Computed values

Task: estimate the PET-MAD-S 1.6 (machine-learned potential) result for B11 CuTi.
Answer: volume 14.1 Å³/atom
As measured, it has a volume of 14.22 Å³/atom (diffraction).

Q: What does CHGNet 0.3.0 (machine-learned potential) give for FeMn2CSn (P4/mmm) (under uniaxial strain of -1.5% in the [100] direction)?
A: The volume is 11.8 Å³/atom.

Q: What does GGA-PBEsol give for Sn2Si2CGe3 (Pm)?
A: The volume is 21.3 Å³/atom.

Q: What does GGA-PBE give for fluorite-type NiSi2?
A: The volume is 13.4 Å³/atom.
When NiSi2 (Fm-3m) is measured, the volume is 13.17 Å³/atom (diffraction).

Task: estimate the rev-vdW-DF2 result for SnCdO2 (P4mm).
Answer: volume 17.4 Å³/atom

Q: What does GGA-PBE give for ZnGaInO4 (R3m) (under uniaxial strain of +1.5% in the [1-100] direction)?
A: The volume is 12.2 Å³/atom.

Q: What does MACE-MPA-0 (machine-learned potential) give for Pb2TiSnO6 (Fm-3m) (-1% uniaxial strain along [110])?
A: The volume is 13.3 Å³/atom.

Q: What does PET-OMAD-S (machine-learned potential) give for Ge (P63/mmc)?
A: The volume is 18.4 Å³/atom.
In experiments on Ge (Fd-3m), the volume is 22.64 Å³/atom (298 K, diffraction).

Task: estimate the GFN1-xTB (tight binding) result for ordered In0.125Ga0.875P (P3m1) (+3% equibiaxial strain in (0001)).
Answer: volume 23.9 Å³/atom

Q: What does GFN1-xTB (tight binding) give for MoNbS4 (P-6m2) (under uniaxial strain of +0.75% in the [11-20] direction)?
A: The volume is 17.1 Å³/atom.

Q: What does DFT-LDA give for Cu?
A: The volume is 10.9 Å³/atom.
In experiments on it, the volume is 11.81 Å³/atom (diffraction).

Task: estimate the PET-OMat-S (machine-learned potential) result for TiVO4 (P21/c) (-1.5% biaxial strain in the (001) plane).
Answer: volume 10.3 Å³/atom

Q: What does GGA-PBE give for InScO3 (Pm-3m)?
A: The volume is 13.3 Å³/atom.

Q: What does PET-MAD-S 1.6 (machine-learned potential) give for CuAgO4 (Amm2) (at 5 gigapascals)?
A: The volume is 10.0 Å³/atom.

Task: estimate the rev-vdW-DF2 result for NaAgCl2 (P4/mmm).
Answer: volume 21.6 Å³/atom

Task: estimate the MACE-MPA-0 (machine-learned potential) result for In4Au (Ccce).
Answer: volume 25.7 Å³/atom